DFT results

DFT (r2SCAN) predicts that MnAlF5 in Cmcm has a lattice constant a of 3.588 Å, a lattice constant b of 9.879 Å and a lattice constant c of 9.504 Å. When it is measured, a = 3.584, b = 9.854, c = 9.537 Å (diffraction, on the paper's own axes).